Computed values

PBEsol run on tetragonal CoCuAl2 (P4/mmm, No. 123) finished: magnetic moment = 0.00 μB per atom
r2SCAN run on (0 0 1) bcc iron surface, 17.0 Å film finished: magnetic moment = 2.73 μB per atom
PBE run on rhombohedral cobalt aluminide (CoAl) (R-3m, No. 166), (10-10) surface, 5.4 Å film finished: magnetic moment = 0.41 μB per atom
WC run on B20 manganese monosilicide (P2_13, No. 198) finished: magnetic moment = 0.46 μB per atom; vs expt.: saturation moment per atom 0.2 μB (magnetization measurement)
r2SCAN run on (11-20) AlB2-type chromium diboride surface (P6/mmm, No. 191), 4.4 Å film finished: magnetic moment = 0.29 μB per atom
WC run on Ti3CrN4 (P4/mmm) finished: magnetic moment = 0.31 μB per atom
LDA run on dhcp cobalt finished: magnetic moment = 1.58 μB per atom; vs expt.: Co (fcc, Fm-3m): saturation moment per atom 1.7 μB (approximate value)
PBEsol run on (1 0 0) matlockite-type samarium oxychloride surface, 3.9 Å film finished: magnetic moment = 1.67 μB per atom
LDA run on cubic nickel (Ni) (Fm-3m, No. 225) finished: magnetic moment = 0.63 μB per atom; vs expt.: saturation moment per atom 0.6043 μB
PBE run on (1 1 0) cubic MnZn surface (Pm-3m, No. 221), 8.3 Å film finished: magnetic moment = 1.57 μB per atom
PBEsol run on (1 0 0) monoclinic NiFe surface (C2/m, No. 12), 12.2 Å film finished: magnetic moment = 1.63 μB per atom
PBEsol run on rhombohedral CoCu (R-3m, No. 166) finished: magnetic moment = 0.80 μB per atom
PBE run on chromium antimonide (CrSb), (10-10) film, about 10 Å thick, with As for the outermost Sb finished: magnetic moment = 1.48 μB per atom
PBE run on (11-20) hexagonal Co3Ge2 surface (P-6m2, No. 187), 7.7 Å film finished: magnetic moment = 0.46 μB per atom
HSE06 run on tetragonal SrCaRu2O6 (I-42m, No. 121) finished: magnetic moment = 0.40 μB per atom
PBEsol run on FeAl (Pm-3m), (110) surface, 8.0 Å film finished: magnetic moment = 0.67 μB per atom